{"compound": "AuAg3", "space_group": "I4/mmm, tetragonal", "method": "HSE", "cell volume per atom [Å3/atom]": 17.6}
{"compound": "Ba4SbICl4", "space_group": "Cm, monoclinic", "system": "+1.5% uniaxial strain along [010]", "method": "AM05", "computed minimum direct energy gap [eV]": 1.805}
{"compound": "Ga4NP2Sb", "space_group": "P3m1, trigonal", "system": "-2% uniaxial strain along [1-100]", "method": "GGA-PBEsol", "computed band gap E_g [eV]": 0.00}
{"compound": "Ir2PdIn3", "space_group": "P4/mmm, tetragonal", "method": "HSE", "cell volume per atom [Å3/atom]": 16.9}
{"compound": "Ga2Te2Se", "space_group": "I4_1md, tetragonal", "method": "GGA-PBEsol", "hole effective mass (harmonic mean over directions) [m0]": 0.267, "highest Gamma-point phonon wavenumber of the calculated cell [cm⁻¹]": 273.4}
{"compound": "YAgTe2", "space_group": "P2_12_12_1, orthorhombic", "method": "vdW-DF2", "cell volume per atom [Å3/atom]": 33.3}
{"compound": "FrYSe2", "space_group": "R-3m, rhombohedral", "method": "mBEEF", "cell volume per atom [Å3/atom]": 34.0}
{"compound": "Hf4AuC2As", "space_group": "P-6m2, hexagonal", "method": "r2SCAN-L", "DOS near E_F (about ±0.2 eV) [states/eV per atom]": 0.432}
{"compound": "CsRb3Sr2Ca2As4", "space_group": "Fmm2, orthorhombic", "method": "GGA-PBEsol", "longitudinal sound velocity v_l (polycrystalline) [km/s]": 3.043, "speed of sound (shear waves, polycrystal) [km/s]": 1.613, "elastic-constant Debye temperature T_D [K]": 161.6}
{"compound": "diarsenic trioxide", "space_group": "P31c, trigonal", "method": "r²SCAN", "low-frequency dielectric constant": 8.4, "experiment": "As2O3 (senarmontite type, Fd-3m): static permittivity = 3.3"}
{"compound": "LuInV2O8", "space_group": "I-4m2", "method": "MS-B86bl", "enthalpy of formation [eV atom⁻¹]": -2.35}
{"compound": "Cs2Rb2AuI3", "space_group": "Cmmm, orthorhombic", "method": "PET-MAD-S 1.6+D3(BJ) (machine-learned potential)", "VRH shear modulus G [GPa]": 5.52, "modulus of elasticity (Hill average) [GPa]": 14.05, "highest Gamma-point phonon wavenumber of the calculated cell [cm⁻¹]": 87.08, "isotropic Poisson ratio (VRH)": 0.273, "longitudinal sound velocity v_l (polycrystalline) [km/s]": 2.057, "speed of sound (shear waves, polycrystal) [km/s]": 1.149}
{"compound": "SrLaAg2Pb2", "space_group": "P-3m1, trigonal", "method": "PET-MAD-S 1.6 (machine-learned potential)", "cell volume per atom [Å3/atom]": 28.7}
{"compound": "Ti2As", "space_group": "P-62m, hexagonal", "method": "r²SCAN", "remark": "doubtful", "phonon-limited basal-plane resistivity at room temperature [μΩ cm]": 229.3, "c-axis electron-phonon resistivity at room temperature [μΩ cm]": 371.4, "electron-phonon interaction constant lambda": 1.009, "electronic mean free path ℓ at room temperature [nm]": 1.216}
{"compound": "NaBeP", "space_group": "P4/nmm, tetragonal", "method": "DFT-LDA", "remark": "doubtful", "effective mass of electrons [m0]": 0.41}
{"compound": "Ce3SnO8", "space_group": "Pm-3m, cubic", "method": "GGA-PBEsol", "effective mass of electrons [m0]": 0.39}
{"compound": "TaNiSi", "space_group": "C2/m, monoclinic", "method": "r2SCAN+rVV10", "computed band gap E_g [eV]": 0.00}
{"compound": "Sc4N3", "space_group": "I4/mmm, tetragonal", "method": "GGA-PBEsol", "compression modulus [GPa]": 170}
{"compound": "KLi2VO4", "space_group": "I-42m", "method": "HSE", "computed band gap E_g [eV]": 5.49}
{"compound": "M'-lutetium orthotantalate", "system": "+2.4% biaxial strain in the (100) plane", "method": "GGA-PBEsol", "low-frequency dielectric constant": 24.7, "experiment": "unstrained LuTaO4 (M'-type fergusonite, P2/a, P2/c): static permittivity = 16.2 (ceramic, 300 K, infrared reflectivity fit)"}
{"compound": "CoSn", "space_group": "P2_1/m, monoclinic", "method": "PET-OMat-S (machine-learned potential)", "remark": "without LO-TO splitting", "highest optical phonon frequency at Γ [cm⁻¹]": 260}
{"compound": "BaYNO", "space_group": "P4/mmm", "method": "HSE12s", "computed minimum direct energy gap [eV]": 0.962}
{"compound": "Mg3NiO4", "space_group": "Pm-3m, cubic", "method": "HSE", "magnetic moment [Bohr magnetons per atom]": 0.00}
{"compound": "D03 Fe3Ga", "space_group": "Fm-3m, cubic", "method": "r2SCAN+rVV10", "magnetic moment [Bohr magnetons per atom]": 1.92}
{"compound": "VP4", "space_group": "C2/c", "method": "rMS-RPBEl", "remark": "doubtful: it includes the strain energy of another functional's geometry", "enthalpy of formation [eV atom⁻¹]": -0.33}
{"compound": "KTlSr2Br6", "space_group": "R3", "method": "PET-MAD-S 1.6 (machine-learned potential)", "enthalpy of formation [eV atom⁻¹]": -2.16}
{"compound": "famatinite Cu3SbS4", "space_group": "I-42m", "method": "r2SCAN+SOC", "cell volume per atom [Å3/atom]": 19.4, "experiment": "volume = 19.49 Å³/atom (diffraction)"}
{"compound": "In2GaN3", "space_group": "Pm", "method": "HSE", "cell volume per atom [Å3/atom]": 14.0}
{"compound": "BiGaO3", "space_group": "R3c, rhombohedral", "method": "r²SCAN", "compression modulus [GPa]": 123}
{"compound": "Ca2CdNSb", "space_group": "P4/mmm, tetragonal", "method": "HSE", "C33 [GPa]": 130.6, "C44 [GPa]": 54.55, "isotropic Poisson ratio (VRH)": 0.208, "longitudinal sound velocity v_l (polycrystalline) [km/s]": 5.101, "speed of sound (shear waves, polycrystal) [km/s]": 3.098, "elastic-constant Debye temperature T_D [K]": 366.3}
{"compound": "CoNi2", "space_group": "I4/mmm", "method": "optB88-vdW", "cell volume per atom [Å3/atom]": 10.8}
{"compound": "Mg3Zr2", "space_group": "R-3m, rhombohedral", "system": "+3% biaxial strain in the (0001) plane", "method": "PET-MAD-S 1.6 (machine-learned potential)", "remark": "without LO-TO splitting", "highest optical phonon frequency at Γ [cm⁻¹]": 242}